Simulation summary

Within BEEF-vdW, EuAgSeF (P4/nmm, no. 129) is found to have a volume of 21 Å³/atom. Measurements on it find a volume of 19.89 Å³/atom (293 K, diffraction).
Within r2SCAN, Nb2MoCo (P4/mmm) (+1.2% uniaxial strain along [001]) is found to have a volume of 16 Å³/atom.
Y₄FeRuNi₂ (I4/mmm, no. 139) (biaxial ε_∥ = -2.25%, (110) plane) was studied in r2SCAN+rVV10, where its volume equals 18 Å³/atom.
LaBi2O4Br (P4/mmm) was studied in HSE06, where its volume equals 18 Å³/atom.
Within PET-MAD-S 1.6 (machine-learned potential), Ba2H3Br (P-3m1) is found to have a volume of 22 Å³/atom. Measurements on it find a volume of 21.56 Å³/atom (diffraction).
Within HSE06, MgAuZn₂ (P4/mmm, no. 123) is found to have a volume of 16 Å³/atom.
ordered AlSb₀.₂₅P₀.₇₅ (Amm2, no. 38) was studied in PBEsol, where its volume equals 22 Å³/atom.
Within SevenNet-l3i5 (machine-learned potential), MgGaP (P4/nmm, no. 129) is found to have a volume of 19 Å³/atom.